First-principles data

| Compound | Symmetry | Theory | Remark | ΔH_f [eV atom⁻¹] | measured |
|---|---|---|---|---|---|
| Ta2V2CN | Pm, #6 | optPBE-vdW | - | -0.73 | - |
| TaSi3CGe3 | Pmm2, #25 | HSE06 | - | 0.30 | - |
| ordered Cd0.25Zn0.75S | P-4m2, #115 | r2SCAN+D4 | - | -0.98 | - |
| Y2RuAgC | P4/mmm | MS-PBEl | - | -0.42 | - |
| HgBe2S2Te | P3m1, #156 | r²SCAN | - | -0.56 | - |
| Co5Al4Pb | P4/mmm | LDA | doubtful: it includes the strain energy of another functional's geometry | -0.31 | - |
| RbNaMgCl4 | I4mm, #107 | HSE06 | doubtful: it includes the strain energy of another functional's geometry | -1.96 | - |
| Hf4AgZnN2 | P-6m2 | PBEsol | - | -0.98 | - |
| Cr6S | P-31m, #162 | GAM | - | 0.65 | - |
| B2NP | P-4m2, #115 | optB86b-vdW | - | -0.39 | - |
| MnSi | Pm-3m | LDA | - | -0.46 | MnSi (P213): formation enthalpy = -14.48 kcal/mol (298 K) |
| WIrCuAl3 | P2/m, #10 | SevenNet-0 (machine-learned potential) | doubtful: it relaxed to a cell whose proportions differ from the given one's by over 8% | -0.26 | - |
| BiAsTe2S | P2/m, #10 | PET-MAD-S 1.6+D3(BJ) (machine-learned potential) | - | -0.20 | - |
| PtAg2Cu4 | I4/mmm, #139 | HSE06 | - | 0.06 | - |
| HfWMo2Te8 | C2, #5 | rVV10 | - | -0.18 | - |
| In2ZrN2 | R-3m, #166 | PET-OMAD-S (machine-learned potential) | doubtful: it includes the strain energy of another functional's geometry | -0.64 | - |
| Y2PtGa3 | Cm | PBEsol | - | -0.92 | - |
| La4ZnIn | P4/mmm, #123 | HSE06 | doubtful: it includes the strain energy of another functional's geometry | -0.28 | - |
| AuCu | Pm-3m, #221 | r2SCAN+D3(BJ)-ATM | - | -0.04 | AuCu (P4/mmm): formation enthalpy = -17.99 kJ/mol, or -0.09323 eV/atom (320 K, liquid tin solution calorimetry) |
| ordered Zr0.5Ti0.5Se3 | Pm, #6 | HSE06+D3(BJ) | - | -1.11 | - |
| InNbO4 (indium orthoniobate) | Cmmm, #65 | SCAN+rVV10 | - | -2.55 | - |
| Y6AlSn | P4/mmm, #123 | LDA | doubtful: it includes the strain energy of another functional's geometry | -0.34 | - |
| Ca2NiPtGa | Imm2, #44 | r2SCAN+rVV10 | - | -0.68 | - |
| Ba4SbBiO | I4mm, #107 | r²SCAN | - | -1.75 | - |
| CaZnO2 | Cmcm | HSE06 | - | -2.21 | - |
| ordered EuCuSi0.5Ge0.5 | P-6m2, #187 | mBEEF | - | -0.46 | - |
| BaCuZnIn | R3m | r²SCAN | - | -0.24 | - |
| Ti3Pb | P63/mmc, #194 | MACE-MPA-0 (machine-learned potential) | - | -0.07 | - |
| RbCO3 | R-3c, #167 | PBEsol | - | -1.42 | - |
| LiPr2O3H | Immm | PBEsol | - | -2.55 | - |
| Pt3InSb | P-6m2, #187 | r²SCAN | - | -0.29 | - |
| Sr2IrCoSi2 | P-4m2, #115 | PBEsol | - | -0.63 | - |